Within DFT-PBE, neutral H in an interstitial position in marcasite iron(II) disulfide in #58 (simulation box of 24 atoms) is found to have a largest displacement magnitude among host-lattice atoms of 0.089 Å.
Within DFT-PBEsol, the (100) surface of Ti5C2N3 in C2/m (4.4 Å film) is found to have a workfunction of 4.06 eV.
Within RPBE, SrCaCu3O5 in #44 is found to have a mean atomic volume of 12.7 A^3/atom.
Within DFT-r2SCAN, Mg substituting for Hg in PtHg4 in Im-3m (25% Mg) is found to have an electronic density of states near the Fermi level (within about 0.4 eV) of 0.186 states/eV per atom.
The (100) surface of ScTaB2 in Pmn21 (7.8 Å film) was studied in DFT-PBEsol, where its electronic density of states near the Fermi level (within about 0.2 eV) equals 0.434 states/eV per atom.
MnP-type iridium monosilicide was studied in DFT-PBEsol, where its electronic density of states near the Fermi level (within about 0.2 eV) equals 0.376 states/eV per atom.
A (110)-oriented surface of cadmium telluride (CdTe) (6.9 Å slab) was studied in DFT-r2SCAN (remark: doubtful: it includes the strain energy of another functional's geometry), where its γ_surf equals 0.29 J/m2.
A (111)-oriented surface of palladium (Pd) (4.6 Å slab) was studied in DFT-PBE, where its computed bandgap equals 0.00 eV. When bulk Pd (Fm-3m) is measured, the band gap is 0 eV (a metal, no gap).
the ordered Sc0.6Al0.4N(110) surface in #12 (11.6 Å slab) was studied in DFT-PBE (remark: doubtful: it includes the strain energy of another functional's geometry), where its γ_surf equals 2.65 J/m2.
The neutral Ba vacancy (16-fold site) in K2BaSi4 in #46 (simulation box of 28 atoms) was studied in DFT-r2SCAN, where its computed largest E_g near the Fermi energy equals 0.826 eV and its computed highest occupied to lowest unoccupied eigenvalue gap equals 0.826 eV.
A neutral Cu interstitial in β-PbO in Pbcm (32-atom cell, Pb-rich) was studied in DFT (LDA) (remark: doubtful: it includes the strain energy of another functional's geometry), where its defect formation energy equals 1.92 eV.
the Cs2Ni3Se4(110) surface in #69 (8.1 Å slab) was studied in DFT-PBE, where its mean nearest-neighbour distance equals 2.595 Å, its film thickness (nucleus to nucleus) equals 6.827 Å and its minimum nearest-neighbour distance equals 2.183 Å.
the ordered Hf0.5Ti0.5O2(100) surface in #4 (14.6 Å slab) was studied in DFT-PBEsol, where its ionisation energy equals 7.30 eV.
Within DFT-PBEsol, the NiCu(100) surface in #12 (12.1 Å slab) is found to have an electronic density of states near the Fermi level (within about 0.2 eV) of 1.129 states/eV per atom, a spin polarisation of the electronic states near the Fermi level of -49.46 % and a maximum atom-resolved spin moment of 0.349 Bohr magnetons.
Within DFT-HSE06, the (110) surface of zinc-blende HgSe in F-43m (11.1 Å film) is found to have a computed bandgap of 0.94 eV. In experiments on bulk HgSe (F-43m), the band gap is 0.0 eV (zero-gap material).
Within DFT (LDA), a neutral Ti vacancy in NbTiS4 in P-6m2 (24-atom cell) (remark: doubtful: the cells may differ in a second way, such as a distortion that only some of them made, so their differences needn't come from the stated change) is found to have an electronic density of states near the Fermi level (within about 0.4 eV) of 0.570 states/eV per atom.
Within PET-OMat-S (machine-learned potential), substitutional P on the Si site in Ge2Si in #11 (1/8 substitution) is found to have a substitution energy E_sub of 0.15 eV.
Within DFT-PBE, Pt2Pd2Te7S in #8 (short dopant–dopant distance) is found to have an electronic density of states near the Fermi level (within about 0.4 eV) of 0.462 states/eV per atom and a pair interaction energy (negative = attractive) of -0.115 eV.
MnCdV2O7 in C2 was studied in DFT-HSE06 (remark: not the ground state), where its maximum atom-resolved spin moment equals 3.894 Bohr magnetons.
Within DFT-r2SCAN, the FeB-type manganese monoboride(001) surface in #62 (6.1 Å slab) (remark: doubtful) is found to have a workfunction of 4.60 eV.
Within MACE-MPA-0 (machine-learned potential), Pb3S2Se in #164 is found to have a bulk modulus B_0 of 47 GPa.
Within DFT-PBEsol, an ultrathin sheet of B2PN is found to have an ω_max(Γ) of the simulation cell of 1246 cm-1.
An ultrathin sheet of GeSb2Se2Te2 in #160 (thickness 1 layer) was studied in rev-vdW-DF2 (remark: doubtful), where its electron affinity χ equals 5.39 eV.
The (100) surface of Ru2GeSi in P21 (9.5 Å film) was studied in DFT-HSE06, where its computed bandgap equals 0.00 eV. As measured, bulk RuSi0.5Ge0.5 (alloy, P213) has a band gap of 0.2 eV (electrical transport).
Substitutional Zn on the Ga site (site 2 of 2) in MgGa2GeN4 in #82 (1/10 substitution) was studied in vdW-DF-cx (remark: doubtful: a missing or small moment may come from starting with too little spin, or none), where its net spin magnetic moment per cell equals 0.000 Bohr magnetons and its maximum atom-resolved spin moment equals 0.000 Bohr magnetons.
Within DFT-PBEsol, a neutral Pt vacancy in RhPtAl2 in P4/mmm (under -2.25% of biaxial strain in the (001) plane, 32-atom cell, from the pure elements) is found to have a defect formation energy of 1.08 eV.
Within DFT-PBEsol, substitutional Al on the Si site in ordered Ge0.5Si0.5O2 in #20 (1/4 substitution) is found to have a cell length a of 7.197 Å, a b lattice parameter of 7.189 Å, a cell length c of 7.033 Å, a mean dopant–neighbour distance over the 4 closest atoms of 1.747 Å and a ΔV/V (per-atom volumes) of 3.956 %.
Substitutional P on the Ge site in ordered Sn0.5Ge0.5 in #186 (1/18 substitution) was studied in DFT-PBEsol (remark: doubtful), where its substitution energy E_sub equals 0.28 eV.
Within DFT-PBEsol, the Ta2GaC MAX phase(11-20) surface (7.7 Å slab) is found to have a mean nearest-neighbour distance of 2.273 Å, a film thickness (nucleus to nucleus) of 6.234 Å and a minimum nearest-neighbour distance of 2.058 Å.
Within PBE+D3(BJ), an ultrathin sheet of NbWS4 in #6 (thickness 1 layer) is found to have a cleavage energy E_cl of 0.61 J/m2.
A sheet of ZrSnS4 in P2/m (2 layers) was studied in PBE+D3(BJ), where its mean nearest-neighbour distance equals 2.557 Å, its vertical distance between the top and bottom atoms equals 8.750 Å and its average spacing between adjacent layers equals 5.795 Å.
Within PET-MAD-S 1.6 (machine-learned potential), the (11-20) surface of GaAl2As2P in P3m1 (4.0 Å film) is found to have a γ_surf of 0.67 J/m2.